Simulation summary

Calculations on SrGaAlS4 (P4/nbm) with r2SCAN meta-GGA yield a V/N of 23.8 Å³ per atom. Calculations on RbCsI2O6 (Pm) with optB86b-vdW yield a V/N of 18.9 Å³ per atom. Calculations on MgMoN2 (P63/mmc) with DFT (PBEsol) yield a V/N of 9.5 Å³ per atom. In experiments on it, the volume is 9.68 Å³/atom (298 K, diffraction). With r2SCAN meta-GGA, we obtain for orthorhombic InGa3Sb4 (Pmm2) a V/N of 30.3 Å³ per atom. With HISS, we obtain for rhombohedral Pb3HgS2Se2 (R3m) a V/N of 26.7 Å³ per atom. With r2SCAN meta-GGA, we obtain for orthorhombic HfO2 (Pca21) a V/N of 11.0 Å³ per atom. Experiment gives HfO2 (P21/c) a volume of 11.53 Å³/atom (diffraction). Calculations on tetragonal CsCdP (P4/nmm) with r2SCAN meta-GGA yield a V/N of 30.1 Å³ per atom. Calculations on tetragonal Ti4HfRu (P4/mmm) with r2SCAN+rVV10 yield a V/N of 17.0 Å³ per atom. Calculations on LuCo4Ga (F-43m) with DFT-LDA (remark: doubtful) yield a V/N of 12.3 Å³ per atom. With DFT (PBEsol), we obtain for AlB2-type HfB2 (P6/mmm) (+1% [1-100] uniaxial strain) a V/N of 9.8 Å³ per atom. Measurements on unstrained HfB2 (P6/mmm) find a volume of 9.90 Å³/atom (diffraction). With r2SCAN meta-GGA, we obtain for orthorhombic Fe2Pd4CuPt (Cmmm) (external pressure of 4 GPa) a V/N of 13.8 Å³ per atom. With MACE-MPA-0 (machine-learned potential), we obtain for monoclinic Mg3Pt6CoNi2 (C2/m) a V/N of 14.5 Å³ per atom. Calculations on L12 Ni3Fe (Pm-3m) with HSE06 hybrid DFT yield a V/N of 11.3 Å³ per atom. In experiments on Ni3Fe (Pm-3m), the volume is 11.14 Å³/atom (diffraction). Calculations on orthorhombic GaAl2P3 (C222) with r2SCAN meta-GGA yield a V/N of 20.5 Å³ per atom. With optB88-vdW, we obtain for hexagonal MgSn5 (P-62m) (+2.25% [0001] uniaxial strain) a V/N of 29.2 Å³ per atom. With HSE06 hybrid DFT, we obtain for Ti4FeS4 (I4/m) a V/N of 15.5 Å³ per atom.